Crystal	Symmetry	Method	Remark	Result	experimental value
tetragonal CdAu<sub>2</sub>I<sub>4</sub> (cadmium gold iodide)	I-4	HSE06	-	computed band gap 1.94 eV	-
rhombohedral intermetallic MgAg<sub>4</sub>Al<sub>2</sub>	R-3m	r²SCAN	-	spectral reflectance R(λ) at 450 nm 69 %; spectral reflectance R(λ) at 550 nm 67 %; spectral reflectance R(λ) at 633 nm 68 %; spectral reflectance R(λ) at 650 nm 68 %	-
tetragonal intermetallic NiIrZn<sub>2</sub>	P4/mmm	r²SCAN	-	K<sub>0</sub> 201 GPa	-
tetragonal intermetallic ScHfZn<sub>2</sub>	P4/mmm	r²SCAN	-	mean Sc Bader volume 11.9 Å³; mean Hf Bader volume 17.5 Å³; mean Zn Bader volume 21.3 Å³	-
orthorhombic HfTaN<sub>2</sub> (hafnium tantalum nitride)	Pbcm	r²SCAN	-	L* 65; a* coordinate in CIELAB color space -2; CIELAB b* (+ yellow, − blue) -4; C* (CIELAB color) 4	-
monoclinic RbPrBeF<sub>6</sub> (rubidium praseodymium beryllium fluoride)	P2<sub>1</sub>/m	HSE06	4f levels left out	computed band gap 9.53 eV	-
orthorhombic intermetallic Pt<sub>2</sub>Cu<sub>3</sub>Au<sub>3</sub>	Immm	r²SCAN	-	shear elastic modulus 40.3 GPa; elastic modulus 112 GPa; Poisson coefficient 0.40; density 16.4 g cm⁻³; B 179 GPa; universal anisotropy index (5G_V/G<sub>R</sub> + K<sub>V</sub>/K<sub>R</sub> − 6) 1.4	-
rhombohedral Th<sub>3</sub>N<sub>4</sub> (thorium(IV) nitride)	R-3m	GW (G0W0@r2SCAN)	-	computed band gap 2.49 eV	band gap 1.7 eV